r²SCAN run on W2GeSi3 [Cm], under uniaxial strain of +2% in the [001] direction finished: volume = 14.0 Å³/atom
PBE+D3(BJ) run on PTaC2 [P3m1] finished: volume = 13.0 Å³/atom
GGA-PBE run on NaTaO2S [P4/mmm] finished: volume = 15.6 Å³/atom
GGA-PBEsol run on 10H-ZnS [P63mc], +3% uniaxial strain along [11-20] finished: volume = 19.4 Å³/atom; vs experiment: unstrained ZnS (10-layer polytype, P63mc): volume 19.76 Å³/atom (diffraction)
GGA-PBE run on Ag2AlInTe4 [I-4], +0.8% (001) biaxial strain finished: volume = 33.2 Å³/atom
PET-OMAD-S (machine-learned potential) run on Au2AgSi [P-6m2], at 0.5 GPa finished: volume = 18.5 Å³/atom
GGA-PBE run on ScPb2SbO6 [P4/mmm], at 4 gigapascals finished: volume = 13.4 Å³/atom
SCAN run on SnOS [P2_13] finished: volume = 15.6 Å³/atom
GGA-PBE run on Ti4Al2CN [P-3m1] finished: volume = 13.6 Å³/atom
PET-MAD-S 1.6+D3(BJ) (machine-learned potential) run on SnGeO4 [Cmmm], +0.8% uniaxial strain along [100] finished: volume = 10.7 Å³/atom
SCAN run on cubic zirconia finished: volume = 11.0 Å³/atom; vs experiment: volume 10.99 Å³/atom (diffraction)
r²SCAN run on SrPbTiSnO6 [Pmmm], at 2.5 gigapascals finished: volume = 12.6 Å³/atom
GFN1-xTB (tight binding) run on Ga3AlN4 [P3m1] finished: volume = 12.8 Å³/atom
PET-OMat-S (machine-learned potential) run on monoclinic lanthanum tantalate, under uniaxial strain of -1.5% in the [100] direction finished: volume = 13.8 Å³/atom; vs experiment: unstrained LaTaO4 (P21/c): volume 13.63 Å³/atom (diffraction)
r²SCAN run on HfSiCSn [Cm], at 0.5 gigapascals finished: volume = 18.1 Å³/atom
r²SCAN run on IrPd2NiGe2 [P-4m2], under uniaxial strain of +2.4% in the [100] direction finished: volume = 14.7 Å³/atom